formula	symmetry	system	measured	theory	average volume per atom [A^3/atom]
Hg$_{4}$Se$_{2}$Te$_{3}$Zn	R3m	-1% biaxial strain in the (11-20) plane	-	LC-ωPBE+SOC	29.3
yttrium hypocarbide electride	-	-0.8% biaxial strain in the (0001) plane	unstrained Y2C (R-3m): volume 22.71 Å³/atom (diffraction)	DFT (PBEsol)	22.0
BrCl$_{2}$Ga	C2/m	at 1.5 GPa	-	HSE06+D3	28.0
AuGaHgY	F-43m	-	-	WC	20.2
LaTeO3F	P-1	+0.5% uniaxial strain along [100]	-	r2SCAN meta-GGA	19.6
MnRhZr$_{2}$	P4/mmm	-	-	AM05	16.3
HgPb$_{4}$S$_{5}$	R-3m	-	-	PET-MAD-S 1.6 (machine-learned potential)	25.6
Ge2SiN4	Imma	-1.5% biaxial strain in the (001) plane	-	DFT (PBEsol)	9.2
BaN$_{3}$W	C2/m	-	-	r2SCAN meta-GGA	16.9
hexagonal Fe$_{3}$Sn	-	-	volume 13.98 Å³/atom (diffraction)	SevenNet-0 (machine-learned potential)	13.9
InPdTiZn	F-43m	-	-	DFT-LDA	15.7
Ta2CoAl3	R-3m	at 10 GPa	-	BEEF-vdW	14.1